Calculated properties

| compound | space group | system | theory | remark | computed band gap [eV] | measured |
|---|---|---|---|---|---|---|
| HgGa4As4Te | P1, #1 | - | G0W0 with spin-orbit coupling | - | 0.74 | - |
| RbZr2N3 | P-3m1, #164 | - | DFT-HSE06 | - | 2.51 | - |
| Ta2Co2InSb | P-4m2, #115 | - | DFT-HSE06 | - | 0.81 | - |
| beta-MgMoO4 | C2/m, #12 | - | DFT-r2SCAN | - | 4.11 | band gap 4.97 eV (single crystal, optical absorption edge) |
| Zn4P2Te | Fd-3m, #227 | - | DFT-HSE06 | - | 0.53 | - |
| Bi2Sb2TeSe5S2 | Cm, #8 | - | DFT-HSE06 | - | 1.17 | - |
| Li2Sr2Ca2Ge2Te4Se3 | R-3m, #166 | - | DFT-HSE06 | - | 0.00 | - |
| HgSn2Se3 | R3m, #160 | - | HSEsol | - | 0.42 | - |
| YSi3O | P-3m1, #164 | - | DFT-HSE06 | - | 1.14 | - |
| Tm2Mo2O7 | P1, #1 | - | r2SCAN+U | 4f levels left out | 1.21 | - |
| HgTiO3 | R-3, #148 | - | r2SCANh | - | 2.82 | - |
| Si13Se2 | P-4m2 | - | DFT-HSE06 | - | 0.80 | - |
| Mg3V2O8 | R-3m, #166 | - | DFT-HSE06 | - | 5.13 | Mg3V2O8 (Cmce): optical gap 3.85 eV (fundamental absorption boundary, optical absorption) |
| KMgAlAs2 | Cccm, #66 | - | DFT-HSE06 | - | 2.10 | - |
| SmScO3 | Pnma | - | DFT-HSE06 | 4f levels left out | 6.23 | SmScO3 (Pnma): optical gap 5.55 eV (from extrapolating the direct absorption edge, at an unstated temperature, by spectroscopic ellipsometry, on a film) |
| Zn3Be2S5 | I-4m2 | - | DFT-HSE06 | - | 3.88 | - |
| BaTi4V6O24 | R-3, #148 | - | r2SCAN+U | - | 2.85 | - |
| Rb3ReO5 | P3121, #152 | - | r2SCAN0 | - | 5.44 | - |
| Na3WSb3Te2O18 | P3, #143 | - | r2SCAN+rVV10 | - | 2.21 | - |
| bcc Bi | - | spin-unpolarized | r2SCAN+rVV10 | - | 0.00 | Bi (phase not stated): band gap 0.8 eV (monolayer, planar honeycomb bonded to SiC(0001), topologically nontrivial gap) |
| Hf2ZnGe2As2 | P-4m2, #115 | - | DFT-r2SCAN | - | 0.00 | - |
| Li2MgB4H | R-3m, #166 | - | DFT-r2SCAN | - | 0.00 | - |
| CaMgAlCN | P3m1, #156 | - | TASK | - | 2.23 | - |
| BiCd2BF4 | I-4, #82 | - | DD-RSH-CAM with spin-orbit coupling | - | 2.03 | - |